Within r2SCAN+rVV10, Sb substituting for S (next to 3 Cd and 1 Mg) in Mg2Cd3HgS6 [Cm] (1 in 18) (remark: doubtful: it includes the strain energy of another functional's geometry) is found to have a substitution energy of 3.32 eV.

Rh4InSn6 [I-42m, No. 121] was studied in WC, where its theoretical band gap equals 0.00 eV.

A neutral P vacancy (site 3 of 6) in Ga2AlP3 [Cm] (36-atom cell) was studied in HSE12s (remark: doubtful: a missing or small moment may come from starting with too little spin, or none), where its theoretical widest gap near the Fermi level equals 1.513 eV, its theoretical gap between filled and empty levels equals 0.000 eV, its net spin moment of the cell equals 0.000 μB and its largest spin moment on one atom equals 0.000 μB.

Within HSE06, the neutral zirconium vacancy (site 1 of 3) in Zr10Ga6C [P-31m, No. 162] (34-atom cell) is found to have a density of states within about 0.4 eV of the Fermi level of 0.596 states/eV per atom.

Experiment gives CaSnO3 (Pnma) a volume of 12.42 Å³/atom (diffraction). CaSnO3 [Pnma] was studied in PBEsol, where its volume equals 12.4 Å³/atom.

Within MACE-MPA-0 (machine-learned potential), the (100) surface of NiSn4 [P4/nbm] (9.4 Å film) is found to have a surface energy of 0.55 J/m2.

FeCo4Pd3Pt3Cu [Pm, No. 6] was studied in HISS (remark: doubtful: the cell isn't fully relaxed), where its density of states within about 0.4 eV of the Fermi level equals 0.217 states/eV per atom, its spin polarisation near the Fermi level equals -19.97 % and its largest spin moment on one atom equals 3.586 μB.

Within B3PW91, tellurium incorporated on the sulfur sublattice (next to 2 Ca and 4 Ge) in Ca3GeS4 [Pmm2, No. 25] (1 in 16) is found to have a theoretical widest gap near the Fermi level of 2.080 eV and a theoretical gap between filled and empty levels of 2.080 eV.

A 2D form of InGeS3 [P-31m, No. 162] (4 layers) was studied in HSE06+D3, where its cleavage energy equals 0.21 J/m2.

Experimentally, undoped Li2O (Fm-3m) has a band gap of 8.0 eV. Ag substituting for Li in Li2O [Fm-3m] (1 in 32) was studied in HSE06, where its theoretical widest gap near the Fermi level equals 5.432 eV and its theoretical gap between filled and empty levels equals 5.432 eV.

Within SevenNet-l3i5 (machine-learned potential), Ta4Nb2Al7 [R3m, No. 160] is found to have an energy of formation of -0.29 eV/atom.

Within r2SCAN+SOC, a (010)-oriented surface of ordered Cd0.25Zn0.75S0.75Se0.25 [Cm, No. 8] (9.8 Å film) (remark: doubtful: it includes the strain energy of another functional's geometry) is found to have a surface energy of 0.42 J/m2.